Crystal & Space group & System & Theory & Remark & Result & experiment \\
\hline
monoclinic Rb2PbZn2S4 & C2/m, #12 & - & PBEsol & - & formation energy -0.90 eV/atom & - \\
orthorhombic ZnSb2 & Pna2_1, #33 & - & HSE06 & - & lattice constant a 10.64 Å; lattice constant b 5.959 Å; lattice constant c 5.964 Å; density 5.427 g/cm³; mean distance to the nearest neighbour 2.657 Å; mean distance from Zn to its 4 nearest neighbours 2.672 Å & - \\
cubic Sr2Au & Fm-3m, #225 & - & N12 & - & density of states within about 0.2 eV of the Fermi level 0.913 states/eV per atom; mean Fermi velocity 4.049 10⁵ m/s; shear modulus (Hill average) 5.25 GPa; Young's modulus (Hill average) 14.66 GPa; elastic constant C11 47.87 GPa; elastic constant C12 11.27 GPa & - \\
tetragonal Hf2ZrCuN & P4/mmm, #123 & - & r²SCAN+SOC & - & volume 16.7 Å³/atom & - \\
ScIn2Al & P4/mmm & - & PET-OMAD-S (machine-learned potential) & - & lowest optical phonon at the zone centre (negative if imaginary) 91.32 cm⁻¹ & - \\
tetragonal Cd2SeTe & I-42d, #122 & - & MS1 & - & computed band gap 0.87 eV & - \\
tetragonal RhCo5 & P4/mmm, #123 & in the RhCu5 lattice & SevenNet-l3i5 (machine-learned potential) & without LO-TO splitting & highest zone-center phonon 201 cm-1 & - \\
hexagonal Mg3ZnO4 & P-6m2, #187 & P = 3 GPa & r2SCAN & - & volume 10.8 Å³/atom & - \\
triclinic K3ZnF6 & P-1, #2 & +3% equibiaxial strain in (001) & HSE03 & - & volume 17.0 Å³/atom & - \\
famatinite Cu3SbS4 & I-42m, #121 & - & r2SCAN & - & density of states within about 0.2 eV of the Fermi level 0.148 states/eV per atom & - \\
rhombohedral LuSbO3 & R3m, #160 & - & rVV10 & - & hole mass (harmonic mean over directions) 2.129 m_e & - \\
TaNbP2 & Pmm2 & +0.75% biaxial strain in the (010) plane & r2SCAN & - & density of states within about 0.2 eV of the Fermi level 0.100 states/eV per atom; energy relative to the unstrained cell 1.899 meV/atom; mean in-plane stress, positive in tension 2.547 GPa & - \\
orthorhombic Cs2TlCl3 & Immm, #71 & - & PBEsol & - & bulk modulus 17 GPa & - \\
tetragonal Cs2SnCl4Br2 & I4/mmm, #139 & - & r2SCAN & doubtful & hole mass (harmonic mean over directions) 1.500 m_e & - \\
LiAgAl2S4 & I-4 & - & HSE06 & - & volume 20.6 Å³/atom & - \\
tetragonal TiSiSb & P4/nmm, #129 & - & mBEEF & - & density of states within about 0.2 eV of the Fermi level 0.433 states/eV per atom & - \\
Pt2S2ClF3 & P1 & - & r²SCAN+rVV10 & - & electron effective mass 0.89 m_e & - \\
tetragonal MgSc2Zr & P4/mmm, #123 & - & r2SCAN & - & density of states within about 0.2 eV of the Fermi level 1.012 states/eV per atom; mean Fermi velocity 2.462 10⁵ m/s & - \\
tetragonal La3Zn2Sn & P4/mmm, #123 & - & r2SCAN & - & computed band gap 0.00 eV & - \\
monoclinic CaY3Pt4Cd2 & C2, #5 & - & r2SCAN & - & mean distance from Ca to its 15 nearest neighbours 3.354 Å; mean distance from Y to its 15 nearest neighbours 3.343 Å & - \\
orthorhombic NbVRh4Sn2 & Cmmm, #65 & - & optPBE-vdW & not the ground state & formation energy -0.40 eV/atom & - \\
LiHfNO & P-6m2 & - & HSE06 & - & computed band gap 2.74 eV & - \\
rhombohedral Ga3VO7 & R3m, #160 & +2% (11-20) biaxial strain, out-of-plane dimension fixed & r2SCAN & - & mean distance to the nearest neighbour 1.815 Å; shortest distance from Ga to its first shell of neighbours 1.874 Å; longest distance from Ga to its first shell of neighbours 2.071 Å & - \\
tetragonal ZrTiClF5 & I4mm, #107 & - & SevenNet-l3i5 (machine-learned potential) & not the ground state & volume 18.9 Å³/atom & - \\
trigonal Ta3NbV2C6 & P3m1, #156 & - & r2SCAN & - & density of states within about 0.4 eV of the Fermi level 0.393 states/eV per atom & - \\
CsCl-type NiAl & - & uniaxially strained by -2% along [110] & HSE06 & - & lowest optical phonon at the zone centre (negative if imaginary) 284.5 cm⁻¹ & - \\
MgPb2Se3 & P-3m1 & - & PBEsol & - & formation energy -0.75 eV/atom & - \\
TaV2C2 & Immm & - & vdW-DF3-opt2 & - & volume 11.3 Å³/atom & - \\
gamma-TaNO & - & +1.2% equibiaxial strain in (100) & HSE06 & - & computed smallest direct gap 3.507 eV & unstrained TaNO (C2/m): smallest direct gap = 2.59 eV (powder, optical) \\
Li4CdN2 & R-3m & - & rMS-RPBEl & doubtful: it includes the strain energy of another functional's geometry & formation energy -0.16 eV/atom & - \\
rhombohedral BaSrF2 & R-3m, #166 & - & r2SCAN & - & lattice constant a 4.449 Å; lattice constant c 19.88 Å; density 3.844 g/cm³; mean distance to the nearest neighbour 2.503 Å; shortest distance from Ba to its first shell of neighbours 2.715 Å; longest distance from Ba to its first shell of neighbours 2.715 Å & - \\
tetragonal HfFeGa5 & P4/mmm, #123 & - & PBEsol+DMFT & - & largest lasting moment of a d shell in the paramagnet 0.255 μB; largest instantaneous moment of a d shell 1.700 μB; mass enhancement of the quasiparticles 1.223 & - \\